Simulation summary

Within r2SCAN+D3(BJ), gallium monoarsenide (under 4 GPa pressure) is found to have a volume of 21.6 Å³/atom. In experiments on GaAs (F-43m) at ambient pressure, the volume is 22.59 Å³/atom (diffraction).

PbZnS2 (R3m) was studied in PBEsol, where its density equals 5.493 g/cm³, its mean distance to the nearest neighbour equals 2.442 Å, its lattice constant a equals 3.879 Å, its lattice constant c equals 23.43 Å and its mean distance from the S site to its first shell of neighbours equals 2.497 Å.

Within LDA, silicon diphosphate (P63/m, #176) (under biaxial strain of +3% in the (0001) plane) (remark: without LO-TO splitting) is found to have a highest zone-center phonon frequency of 1279 cm-1. When unstrained SiP2O7 (cubic, Pa-3) is measured, the highest zone-centre phonon is 1234 cm⁻¹ (polycrystal, Ag mode, Raman spectroscopy).

Within SevenNet-0 (machine-learned potential), MoWN2 (Pmm2, #25) is found to have a lowest optical phonon at the zone centre (negative if imaginary) of 75.83 cm⁻¹.